First-principles data

compound & symmetry & system & measured & method & remark & result \\
\hline
AlB2N2P & I-4m2 & +2.4% biaxial strain in the (001) plane & - & GGA-PBEsol & - & hole effective mass (harmonic mean over directions) 0.398 mₑ; Hill-averaged shear modulus G$_{H}$ 154.9 GPa; isotropic Young's modulus in the Voigt–Reuss–Hill (VRH) scheme 366.4 GPa; elastic constant C$_{11}$ 419.1 GPa; elastic constant C$_{12}$ 25.52 GPa \\
AlInP2 & P-4m2 & - & - & PET-OMAD-S (machine-learned potential) & - & lattice thermal conductivity (κ$_{xx}$ + κ$_{yy}$ + κ$_{zz}$)/3 at 300 K 32.44 W/m·K; lattice contribution to the thermal conductivity normal to the c axis at 300 K 36.51 W/m·K; c-axis lattice thermal conductivity at 300 K 24.30 W/m·K; lattice thermal conductivity (κ$_{xx}$ + κ$_{yy}$ + κ$_{zz}$)/3 at 300 K with one isotope per element 32.52 W/m·K \\
ordered Hf$_{0.25}$Ti$_{0.75}$C & P4/mmm & - & - & GGA-PBEsol & - & bulk modulus B 257 GPa \\
AlB2-type NbB2 & P6/mmm & at 2 GPa & - & PET-OMAD-S (machine-learned potential) & without LO-TO splitting & highest optical phonon frequency at Γ 772 cm-1 \\
YNi$_{2}$P$_{2}$ & I4/mmm & - & - & GGA-PBEsol & - & density of states N(E) averaged over approximately E$_{F}$ ± 0.2 eV 0.298 states/eV per atom; Hill-averaged shear modulus G$_{H}$ 93.59 GPa; isotropic Young's modulus in the Voigt–Reuss–Hill (VRH) scheme 235.4 GPa; elastic constant C$_{11}$ 289.1 GPa; elastic constant C$_{12}$ 71.71 GPa; elastic constant C$_{13}$ 117.7 GPa \\
NaCl-type ScSb & - & (110)-plane biaxial strain: -0.5% & - & LDA & - & density of states N(E) averaged over approximately E$_{F}$ ± 0.2 eV 0.185 states/eV per atom; mean carrier speed at the Fermi energy 6.821 10⁵ m/s \\
AlAs & - & -1.6% axial strain in the [001] direction & unstrained AlAs (F-43m): volume = 22.67 Å³/atom (diffraction) & revPBE & - & atomic volume 23.7 Å³/atom \\
WMoCSi & P3m1 & - & - & LDA & - & E$_{f}$ -0.12 eV per atom \\
ZrSc$_{3}$Ru$_{4}$ & Im$\bar{3}$m & - & - & WC & doubtful: it includes the strain energy of another functional's geometry & energy relative to the composition-weighted average of ZrRu and ScRu in their Pm$\bar{3}$m forms -36.09 meV/atom \\
Pt & - & (001)-plane biaxial strain: +1.2% & unstrained Pt (Fm-3m): volume = 15.08 Å³/atom (diffraction) & GGA-PBEsol & - & atomic volume 15.1 Å³/atom \\
gamma TiAl & - & - & - & GGA-PBEsol & without LO-TO splitting & highest optical phonon frequency at Γ 307 cm-1 \\
CdTe & - & - & band gap = 1.45 eV (298 K) & HSE & - & calculated direct band gap 1.316 eV \\
ordered RbBr$_{0.5}$Cl$_{0.5}$ & P4/mmm & - & - & GGA-PBEsol & - & bulk modulus B 15 GPa \\
beta-cristobalite SiO$_{2}$ & I$\bar{4}$2d & (001)-plane biaxial strain: +2% & unstrained SiO2 (P3221): volume = 12.57 Å³/atom (diffraction) & PET-OMAD-S+D3(BJ) (machine-learned potential) & - & atomic volume 14.9 Å³/atom \\
ε-HfH$_{2}$ & - & - & - & GGA-PBE & - & basal-plane ρλ 19.13 10⁻¹⁶ Ω m²; ρλ along the c-axis 17.79 10⁻¹⁶ Ω m² \\
ordered Mg$_{0.75}$Zn$_{0.25}$O & P4/mmm & (001)-plane biaxial strain: -0.8% & - & GGA-PBEsol & - & strain perpendicular to the (001) plane 0.606 % \\
AlBPSb & P3m1 & +2.4% axial strain in the [0001] direction & - & MACE-MPA-0 (machine-learned potential) & - & E$_{strain}$ 5.242 meV/atom; σ (uniaxial, tension positive) 3.458 GPa \\
SnZnSe$_{2}$ & P$\bar{4}$m2 & - & - & GGA-PBEsol & doubtful: the cell is unstable against strain in DFT & elastic constant C$_{11}$ 56.33 GPa; elastic constant C$_{12}$ 27.55 GPa; elastic constant C$_{13}$ 44.52 GPa; elastic constant C$_{33}$ 79.37 GPa; elastic constant C$_{44}$ -54.48 GPa \\
TiN & - & - & plasma energy = 7 eV & r²SCAN & - & density of states N(E) averaged over approximately E$_{F}$ ± 0.4 eV 0.407 states/eV per atom; polarization-averaged intraband plasma energy 7.862 eV; mean ρ$_{0}$ × λ over crystal directions 6.006 10⁻¹⁶ Ω m² \\
Ba$_{2}$PI & R$\bar{3}$m & - & - & LDA & - & hole effective mass (harmonic mean over directions) 1.028 mₑ; Hill-averaged shear modulus G$_{H}$ 16.93 GPa; isotropic Young's modulus in the Voigt–Reuss–Hill (VRH) scheme 43.19 GPa; elastic constant C$_{11}$ 56.83 GPa; elastic constant C$_{12}$ 18.28 GPa \\
ordered Zr$_{0.5}$Hf$_{0.5}$N & P$\bar{6}$m2 & - & - & GGA-PBEsol & without LO-TO splitting & highest optical phonon frequency at Γ 653 cm-1 \\
HfNb$_{3}$C$_{4}$ & Pm$\bar{3}$m & - & - & LDA & - & density of states N(E) averaged over approximately E$_{F}$ ± 0.4 eV 0.327 states/eV per atom; Hill-averaged shear modulus G$_{H}$ 222.4 GPa; isotropic Young's modulus in the Voigt–Reuss–Hill (VRH) scheme 541.2 GPa; largest normal-mode wavenumber at the simulation cell's Brillouin-zone center 661.9 cm-1; energy relative to the composition-weighted average of HfC and NbC in their Fm$\bar{3}$m forms 2.544 meV/atom; ν$_{H}$ 0.217 \\
half-Heusler TiNiSn & - & external pressure of 5 GPa & TiNiSn (F-43m) at ambient pressure: volume = 17.47 Å³/atom (diffraction) & GGA-PBEsol & - & atomic volume 16.3 Å³/atom \\
L12 CuPd$_{3}$ & - & - & - & MEAM (force field) & - & Hill-averaged shear modulus G$_{H}$ 50.38 GPa; isotropic Young's modulus in the Voigt–Reuss–Hill (VRH) scheme 138.6 GPa; largest normal-mode wavenumber at the simulation cell's Brillouin-zone center 210.1 cm-1; mixing energy relative to Pd and Cu in the Fm$\bar{3}$m structure -75.22 meV/atom; ν$_{H}$ 0.375; longitudinal sound velocity v$_{l}$ (polycrystalline) 4.678 km/s \\